Computed values

PBE+rVV10L run on HfTaNb2N4 (P3m1, trigonal), P3m1 order with 10% unlike pairs (remark: doubtful: it includes the strain energy of another functional's geometry) finished: ΔE relative to the P-6m2 ordered structure (40% unlike pairs) = 1.668 meV per atom
DFT-r2SCAN run on Au2CuAl (P-6m2, hexagonal), at 4 GPa (remark: doubtful) finished: mean density of states in a window of roughly ±0.2 eV centred on E_F = 0.206 states/eV per atom
DFT-PBE run on Au2PbGeSe4 (I-4) (remark: doubtful: it includes the strain energy of another functional's geometry) finished: E_f = -0.1 eV/atom
DFT (LDA) run on CdCl2 (R-3m, rhombohedral), +1.5% uniaxial strain along [1-100] finished: strain energy E_s = 0.813 meV per atom, axial stress under uniaxial loading (tensile positive) = 0.743 GPa
DFT-PBE run on AlB3N4 (P-4m2, tetragonal), +3% biaxial strain in the (110) plane, other dimensions held finished: harmonic mean of the directional hole effective masses = 0.761 m₀, strain energy E_s = 26.73 meV per atom, mean in-plane stress σ_∥ (positive = tensile) = 20.23 GPa
PET-OMat-S (machine-learned potential) run on S (R-3m, rhombohedral) (remark: doubtful: it includes the strain energy of another functional's geometry) finished: relative energy vs. the P3221 polymorph = 519.7 meV per atom
DFT-PBE run on WHfSi2O8 (Pm) finished: average distance from the Hf site to its 6 nearest neighbors = 2.066 Å
MACE-MPA-0+D3(BJ) (machine-learned potential) run on trigonal Se finished: average volume per atom = 29 Å³ per atom [lab value: volume = 27.10 Å³/atom (diffraction)]
GW (G0W0@PBE) run on SrCaF4 (P4/mmm) finished: calculated bandgap = 10.1 eV
DFT (LDA) run on BaMnAsCl (Cm, monoclinic), +3.6% biaxial strain in the (001) plane, other dimensions held finished: net magnetization = 0.0 Bohr magnetons per atom
DFT-PBEsol run on TaSiC2 (P3m1, trigonal), -1.2% uniaxial strain along [0001] finished: unit-cell parameter a = 3.225 Å, c-axis lattice parameter = 10.75 Å, density = 7.992 g/cm^3, nearest-neighbor distance averaged over all atoms = 1.951 Å, minimum first-shell coordination distance d_min of C = 1.865 Å, longest center-to-vertex distance in the C coordination polyhedron = 2.137 Å
DFT-PBE run on KHF2 (I4/mcm, tetragonal), -2.4% biaxial strain in the (110) plane finished: average volume per atom = 14 Å³ per atom [lab value: unstrained KHF2 (I4/mcm): volume = 13.68 Å³/atom (diffraction)]
MS2 run on TiHfCN (P4/mmm, tetragonal) finished: E_f = -1.4 eV/atom
DFT-PBE run on TmFeNiSi3 (I4/mmm, tetragonal) finished: E_f = -0.6 eV/atom
DFT-PBE run on Fe2PtNi (P2/m, monoclinic), -0.75% biaxial strain in the (001) plane finished: longest center-to-vertex distance in the Fe coordination polyhedron = 2.643 Å, out-of-plane strain ε_⊥ for the (001) orientation = 0.454 %
DFT-PBE run on PtNi2 (I4/mmm, tetragonal), on the lattice of PtCu2 finished: nearest-neighbor distance averaged over all atoms = 2.541 Å, average distance from the Ni site to its 12 nearest neighbors = 2.651 Å